r2SCAN meta-GGA predicts that Mg2ZnO3 (P-6m2) has a unit cell dimension a of 3.475 Å, a c-axis length of 12.71 Å, a ρ_calc of 4.046 g cm⁻³ and an average nearest-neighbor distance ⟨dNN⟩ of 2.007 Å.
As measured, unstrained KSrCO3F (P-6m2) has an optical gap of 6.36 eV (single crystal, UV transmission cut-off wavelength). GLLB-SC gives KSrCO3F (P-6m2) (ε_biax = -2% in the (0001) plane) a computed direct band gap of 8.773 eV.
PET-OMat-S (machine-learned potential) predicts that PdCo2Ni (P21/m) has a bulk modulus K of 183 GPa.
SCAN predicts that ScGe2SbSe5 (P3m1) has a computed direct band gap of 0.754 eV.
GGA-PBEsol predicts that Ga2AsSb (R3m) has an atomic volume of 25.6 A^3/atom.
rVV10 predicts that GaB2N2Sb (Cm) (under 4 GPa) has a unit cell dimension a of 6.745 Å, a unit-cell parameter b of 6.590 Å, a c-axis length of 5.011 Å, a ρ_calc of 4.041 g cm⁻³, an average nearest-neighbor distance ⟨dNN⟩ of 1.594 Å and a shortest bond length from Ga to its first coordination sphere of 1.994 Å.
r2SCAN meta-GGA predicts that ZrMoCSi (R3m) has a ΔEf of -0.42 eV/atom.
GGA-PBEsol predicts that Hf2SiN4 (Fd-3m) has an atomic volume of 11.4 A^3/atom.